Computed values

crystal; symmetry; case; measured; theory; result
TaWCo₆; P6̄m2, #187; -; -; PBEsol; "a 5.071 Å; lattice parameter c 4.069 Å"
Ni₃Fe; I4/mmm, #139; Au on the Ni site (Au_{Ni}) (site 1 of 2), 1 out of 24; -; PBEsol; "a 3.509 Å; lattice parameter c 7.034 Å; ⟨d_NN⟩ (dopant site, 12-fold coordination) 2.552 Å; per-atom volume change ΔV/V_0 2.140 %"
ordered Ga₀.₅In₀.₅Sb; P3m1, #156; Si on the Sb site (Si_{Sb}) (next to 3 Ga and 1 In), x_Si = 5.56%; -; PBE; "a 4.491 Å; lattice parameter c 7.436 Å; ⟨d_NN⟩ (dopant site, 4-fold coordination) 2.539 Å; per-atom volume change ΔV/V_0 -1.562 %"
ordered Sn₀.₁₂₅Si₀.₈₇₅; P3m1, #156; P on the Si site (P_{Si}) (site 1 of 7), 1 out of 28; -; r²SCAN; "a 3.928 Å; lattice parameter c 12.94 Å; ⟨d_NN⟩ (dopant site, 4-fold coordination) 2.380 Å; per-atom volume change ΔV/V_0 -0.472 %"
In2Ge2O7; Fd-3m; Sn substituting for In, 1 in 8; -; PBEsol; "a 9.792 Å; ⟨d_NN⟩ (dopant site, 2-fold coordination) 2.132 Å; per-atom volume change ΔV/V_0 0.812 %"
L21 CrCo₂Si; -; -; -; r²SCAN; a 5.589 Å
ZrTiNbN₃; Imm2, #44; -; -; PBEsol; "a 3.095 Å; lattice constant b 4.387 Å; lattice parameter c 9.331 Å; density 7.182 g/cm^3; average nearest-neighbor distance 2.157 Å; shortest nearest-neighbor distance 2.112 Å"
PdSn₄; Ccce, #68; -; a = 6.441 Å (298 K, Bond X-ray diffractometry, on the paper's own axes); PBEsol; "a 6.428 Å; lattice constant b 11.44 Å; lattice parameter c 6.410 Å; density 8.194 g/cm^3; average nearest-neighbor distance 2.779 Å; shortest nearest-neighbor distance 2.779 Å"
MnS₂; Pa3̄, #205; -; MnS2 (hauerite, Pa-3): density = 3.46 g/cm³ (specific gravity); PBEsol; "a 5.435 Å; density 4.925 g/cm^3; average nearest-neighbor distance 2.259 Å; shortest nearest-neighbor distance 2.257 Å"
BaTaSbO₆; P312, #149; -; -; PBEsol; "a 5.370 Å; lattice parameter c 5.672 Å; density 6.283 g/cm^3; average nearest-neighbor distance 2.078 Å; shortest nearest-neighbor distance 1.997 Å"
Sn4Se7S; P3m1; -; -; r2SCAN+D3(BJ); "a 7.607 Å; lattice parameter c 6.192 Å"
VW₂Ge₃Si₃; Cm, #8; -; -; PBEsol; "a 12.55 Å; lattice constant b 3.234 Å; lattice parameter c 7.985 Å"
Sn4Se5S3; Cm; Sb substituting for S (site 1 of 3), 1 in 6; -; r²SCAN; "a 13.02 Å; lattice constant b 7.647 Å; lattice parameter c 7.713 Å; ⟨d_NN⟩ (dopant site, 3-fold coordination) 2.935 Å; per-atom volume change ΔV/V_0 1.196 %"
Ni3Zn2O8; P63mc; P substituting for O (next to 3 Ni), 1 in 16; -; r²SCAN; "a 5.767 Å; lattice parameter c 9.607 Å; per-atom volume change ΔV/V_0 9.370 %"
Ga₃As₂Sb; P3m1, #156; Se on the Sb site (Se_{Sb}) (site 1 of 2), 1 out of 6; -; r²SCAN; "a 4.120 Å; lattice parameter c 20.16 Å; ⟨d_NN⟩ (dopant site, 4-fold coordination) 2.569 Å; per-atom volume change ΔV/V_0 -0.271 %"
zinc-blende GaP; -; Sb on the P site (Sb_{P}), 1 out of 16; -; PBEsol; "a 5.477 Å; ⟨d_NN⟩ (dopant site, 4-fold coordination) 2.561 Å; per-atom volume change ΔV/V_0 2.239 %"
ordered W₀.₅Mo₀.₅O₃; Pmn2₁, #31; -; -; rVV10; "a 3.745 Å; lattice constant b 14.19 Å; lattice parameter c 3.875 Å; density 6.058 g/cm^3; average nearest-neighbor distance 1.791 Å; average interlayer spacing 7.097 Å"
sinoite (Si₂N₂O); -; Ga on the Si site (Ga_{Si}), x_Ga = 12.5%; -; PBEsol; "a 9.067 Å; lattice constant b 5.546 Å; lattice parameter c 4.939 Å; ⟨d_NN⟩ (dopant site, 4-fold coordination) 1.868 Å; per-atom volume change ΔV/V_0 3.474 %"
InGaAlSb3; P1; -; -; PBEsol; "a 4.419 Å; lattice constant b 7.261 Å; lattice parameter c 11.70 Å"
1T-TiS₂; P3̄m1, #164; Sb on the S site (Sb_{S}), (0001)-oriented, in-plane biaxial strain of +1.5%, 1 of 18 sites doped; -; PBE+D3(BJ); "a 3.412 Å; lattice parameter c 5.519 Å; ⟨d_NN⟩ (dopant site, 3-fold coordination) 2.839 Å; per-atom volume change ΔV/V_0 0.645 %"
BaPbGe₂O₆; P4/mmm, #123; Al on the Ge site (Al_{Ge}), x_Al = 25%; -; PBEsol; "a 5.471 Å; lattice parameter c 3.879 Å; ⟨d_NN⟩ (dopant site, 6-fold coordination) 1.963 Å; per-atom volume change ΔV/V_0 -0.657 %"
OsFeNi6; C2/m; -; -; PBE; "a 8.049 Å; lattice constant b 3.554 Å; lattice parameter c 7.118 Å"
BC8 Si; -; -; a = 6.636 Å (Si(III), cI16, metastable phase made under pressure), density = 2.559 g/cm³ (Si-III (gamma), cubic, metastable, after pressure release); PBE; "a 6.658 Å; density 2.529 g/cm^3; average nearest-neighbor distance 2.338 Å; minimum interatomic distance excluding H atoms 2.338 Å"
ordered Hf₀.₅Zr₀.₅S₂; P3̄m1, #164; -; -; PBE+D3(BJ); "a 3.622 Å; lattice parameter c 11.45 Å"
ScNbInC; P6₃mc, #186; -; -; PBE; "a 3.249 Å; lattice parameter c 14.86 Å"
ordered Ge₀.₃₇₅Si₀.₆₂₅; Cmm2, #35; Ga on the Si site (Ga_{Si}) (site 2 of 3), x_Ga = 10%; -; PBE; "a 7.892 Å; lattice constant b 7.928 Å; lattice parameter c 5.612 Å; ⟨d_NN⟩ (dopant site, 4-fold coordination) 2.435 Å; per-atom volume change ΔV/V_0 1.274 %"
OsSi; R3, #146; Ir on the Os site (Ir_{Os}) (site 2 of 2), 6.25% Ir doping, +1% biaxial strain in the (111) plane; -; PBEsol; "a 6.774 Å; lattice parameter c 8.197 Å; ⟨d_NN⟩ (dopant site, 4-fold coordination) 2.428 Å; per-atom volume change ΔV/V_0 0.132 %"
Sb₂Se₃; Pnma, #62; -; a = 11.68 Å (300 K, on the paper's own axes), density = 5.81 g/cm³ (300 K); PBE+D3(BJ); "a 11.68 Å; lattice constant b 3.989 Å; lattice parameter c 11.31 Å; density 6.056 g/cm^3; average nearest-neighbor distance 2.692 Å; average interlayer spacing 5.838 Å"
rutile TiO2; P42/mnm; Ag substituting for Ti, 1 in 16; -; PBE; "a 4.666 Å; lattice parameter c 2.971 Å; ⟨d_NN⟩ (dopant site, 6-fold coordination) 2.079 Å; per-atom volume change ΔV/V_0 1.236 %"
CaAlAs; P3m1, #156; -; -; PBEsol; "a 3.961 Å; lattice parameter c 5.282 Å; density 3.285 g/cm^3; average nearest-neighbor distance 2.676 Å; shortest nearest-neighbor distance 2.540 Å"
ordered Ba₀.₅Sr₀.₅Zr₀.₅Ti₀.₅O₃; F4̄3m, #216; -; -; PBE; a 8.178 Å
GeSb2Te4; -; Br substituting for Te (3-fold site) in a sheet, 25% Br; -; PBEsol; "a 4.349 Å; height difference Δz between the highest and lowest atoms 9.966 Å; ⟨d_NN⟩ (dopant site, 3-fold coordination) 2.984 Å; per-atom area change ΔA/A_0 6.889 %"